DFT results

Ti4CrN4 [I4/m, no. 87], +3.6% (001) biaxial strain by HISS => atomic volume 10.8 A^3/atom
CuNi5Zn2 [I4/mmm] by r2SCAN meta-GGA => magnetic moment per atom 0.23 μ_B/atom
MgHgZnTe3 [Imm2], +1.8% shear strain between [010] and [001] by DFT (PBEsol) => computed E_gap 0.65 eV
TlSbTe2 [R-3m], at 3 GPa by r2SCAN meta-GGA => atomic volume 31.7 A^3/atom; vs measured: TlSbTe2 (R-3m) at ambient pressure: volume = 32.93 Å³/atom (diffraction)
MoCu5 [P-62m, no. 189] by TM => atomic volume 12.1 A^3/atom
Cs2LiCrH6 [P-3m1], spins alternating (10-10) planes by r2SCAN meta-GGA => atomic volume 16.9 A^3/atom
BaPd2Zn5 [Immm, no. 71] by PET-OMat-S (machine-learned potential) (remark: without LO-TO splitting) => maximum zone-center phonon frequency (no LO-TO splitting) 235 1/cm
ScO2 [C2/m, no. 12], -2.4% (001) biaxial strain by BLYP (remark: doubtful) => direction-averaged hole mass m_h (harmonic mean) 2.304 m0
TaMnPd6 [P4/mmm, no. 123] by DFT-LDA => magnetic moment per atom 0.56 μ_B/atom
α-cristobalite GeO2, uniaxial [100] strain of -2% by HSE06 hybrid DFT => computed min. direct gap 5.571 eV, strain energy E_s 1.181 meV per atom, uniaxial stress (tension positive) -0.886 GPa; vs measured: unstrained GeO2 (rutile, P42/mnm): band gap = 4.6 eV (single crystal, spectroscopic ellipsometry)
Ba2RuCdN [P4/mmm, no. 123] by SevenNet-0 (machine-learned potential) => lowest Γ-point phonon frequency excluding acoustic modes (imaginary reported as negative) 19.49 1/cm
Ba5Al6 [P-6m2, no. 187] by HSE06 hybrid DFT => computed E_gap 0.00 eV
ordered Al1.5Ga0.5Se3 [Cm, no. 8], +3% (001) biaxial strain by DFT-LDA => computed E_gap 1.88 eV
RuSe2 [Pa-3] by r2SCAN+D3(BJ) => computed E_gap 0.48 eV; vs measured: band gap = 0.9 eV
SrMgS2 [Pmmn, no. 59] by DFT (PBEsol) => static k value 15.0
La3Ru2Zn4 [C2/m, no. 12] by DFT (PBEsol) => lowest Γ-point phonon frequency excluding acoustic modes (imaginary reported as negative) 26.37 1/cm